Calculated properties

| Formula | Space group | Case | Functional | Remark | Cell volume per atom [Å³/atom] | measured |
|---|---|---|---|---|---|---|
| orthorhombic TiBrCl | Imma, #74 | - | PBE | - | 22.6 | - |
| SnGe | F-43m | - | MACE-MPA-0 (machine-learned potential) | - | 28.5 | - |
| TaNbN2 | P3m1 | - | rSCAN | - | 10.6 | - |
| rhombohedral MnFe3Na3O8 | R-3m, #166 | - | PBE+U | - | 11.5 | - |
| monoclinic GaIn2N3 | Cm, #8 | - | MACE-MPA-0 (machine-learned potential) | - | 14.5 | - |
| tetragonal AlTaO4 (aluminum tantalate) | I41md, #109 | - | PET-OMat-S (machine-learned potential) | - | 10.6 | AlTaO4 (C2/m): volume 11.73 Å³/atom (diffraction) |
| Nd2CuO4 | I4/mmm | - | r2SCAN | - | 13.2 | volume 13.53 Å³/atom (diffraction) |
| γ-CuI | F-43m | - | PBE | - | 28.0 | volume 27.74 Å³/atom (diffraction) |
| hexagonal GaInO3 | - | +1.5% [0001] uniaxial strain | MACE-MPA-0+D3(BJ) (machine-learned potential) | - | 11.9 | unstrained GaInO3 (P63/mmc): volume 11.42 Å³/atom (diffraction) |
| rhombohedral ordered Mg0.2Zn0.8S | R3m, #160 | +3% biaxial strain parallel to (0001) | PET-OMAD-S+D3(BJ) (machine-learned potential) | - | 20.0 | - |
| Co2Ni3Si10 | R-3m | - | PET-OMat-S (machine-learned potential) | - | 13.0 | - |
| rhombohedral SnPbAu2Li4 | R3m, #160 | - | revPBE | - | 18.7 | - |
| orthorhombic ordered Ta0.5Nb0.5As0.25P0.75 | Pmm2, #25 | - | r2SCAN | - | 16.2 | - |
| monoclinic ordered Cd0.5Hg0.5Cl2 | C2/m, #12 | - | LDA | - | 23.2 | - |
| orthorhombic Ru5Si3 | Pbam, #55 | +1.2% [001] uniaxial strain | PET-OMat-S (machine-learned potential) | - | 13.2 | - |
| cubic AlNi2Hf3 | Fd-3m, #227 | - | PBE | - | 16.7 | - |
| trigonal AlTi3HfN3 | P-3m1, #164 | -0.5% [0001] uniaxial strain | LDA | - | 11.4 | - |
| orthorhombic Mo2P3F3 | Cmmm, #65 | pressure: 3 GPa | r2SCAN | - | 19.7 | - |
| monoclinic NiFe3P4 | Pm, #6 | +3% [100] uniaxial strain | PBEsol | - | 11.3 | - |
| hexagonal AlInGe | P63/mmc, #194 | - | PBE+D3 | - | 22.8 | - |
| cubic InTi3N4 | Pm-3m, #221 | - | SevenNet-l3i5 (machine-learned potential) | - | 10.5 | - |
| cubic ordered Mg0.75Zn0.25O | P-43m, #215 | - | rigid-ion Morse (force field) | - | 12.0 | - |
| rhombohedral Ga2Se2Te | R-3m, #166 | - | r²SCAN+D3(BJ) | - | 23.5 | Ga2Se2Te (I41md): volume 28.26 Å³/atom (diffraction) |
| B4N3P | Cm | - | MACE-MPA-0 (machine-learned potential) | - | 7.5 | - |
| monoclinic Ga3GdO6 | C2/m, #12 | - | PBE | - | 13.0 | - |
| ScPS4 | I-4 | - | PET-OMAD-S (machine-learned potential) | doubtful: it relaxed to a cell whose proportions differ from the given one's by over 8% | 22.1 | - |
| rock-salt boron phosphide | - | - | SevenNet-l3i5 (machine-learned potential) | - | 10.7 | BP (F-43m): volume 11.77 Å³/atom (diffraction) |
| hexagonal PbSi2C3 | P63mc, #186 | -1.5% biaxial strain parallel to (11-20) | PET-OMat-S (machine-learned potential) | - | 12.7 | - |
| rhombohedral FeCo | R-3m, #166 | +1.5% [0001] uniaxial strain | MEAM (force field) | - | 11.6 | unstrained FeCo (Pm-3m): volume 11.66 Å³/atom (diffraction) |
| covellite copper(II) sulfide | - | +3.6% [0001] uniaxial strain | PBE | - | 17.8 | unstrained CuS (P63/mmc): volume 16.97 Å³/atom (diffraction) |
| rhombohedral ZrAl2MgO6 | R32, #155 | - | LDA | - | 9.2 | - |
| Ti2NbMoAl12 | P4/mmm | - | PET-OMat-S (machine-learned potential) | - | 15.7 | - |